Formula & Symmetry & System & experimental value & Method & Remark & Result \\
\hline
rhombohedral Ni$_{3}$Cu$_{4}$ intermetallic & R3m & - & - & PET-OMat-S (machine-learned potential) & - & elastic stiffness coefficient c$_{44}$ 55.61 GPa; ν (Hill average) 0.319; isotropic aggregate V$_{P}$ 5.383 km s⁻¹; polycrystalline transverse sound velocity 2.776 km s⁻¹; θ$_{D}$ from elastic constants 412.6 K \\
orthorhombic IF$_{5}$ & Cmc2$_{1}$ & +2% biaxial strain parallel to (001) & unstrained IF5 (C2/c): volume 15.91 Å³/atom (diffraction) & HSE06+D3 & - & average volume per atom 17.5 A^3/atom \\
H-phase Ti$_{2}$AlC & - & -2% [1$\bar{1}$00] uniaxial strain & - & MS-PBEl & - & DOS within ~0.2 eV of E$_{F}$ 0.350 states/eV per atom; total energy per atom referenced to zero strain 5.333 meV atom⁻¹; applied uniaxial stress (σ > 0 for tension) -6.041 GPa \\
C16H4Cl4N4 & P-1 & +1% biaxial strain in the (010) plane & - & r2SCAN+D3(BJ) & doubtful & directional harmonic mean hole mass ⟨1/m$_{h}$*⟩⁻¹ 1.186 m_e \\
orthorhombic calcium cobalt copper oxide (Ca$_{2}$Co$_{2}$CuO$_{5}$) & Amm2 & - & - & PBEsol & - & total magnetic moment per atom 0.34 μB per atom \\
cubic manganese carbide (Mn$_{23}$C$_{6}$) & Fm$\bar{3}$m & at 6 GPa & - & GAM & - & total magnetic moment per atom 0.59 μB per atom \\
MgAl2O4 spinel & Fd-3m & -1.5% uniaxial strain along [111] & - & r2SCAN & doubtful: the k-mesh, or the interpolation on it, may be too coarse & absorption edge at α = 10 μm⁻¹ 6.821 eV \\
rhombohedral zinc tin hafnium oxide (Zn$_{2}$SnHfO$_{6}$) & R3 & - & - & SevenNet-l3i5 (machine-learned potential) & - & K$_{0}$ 164 GPa \\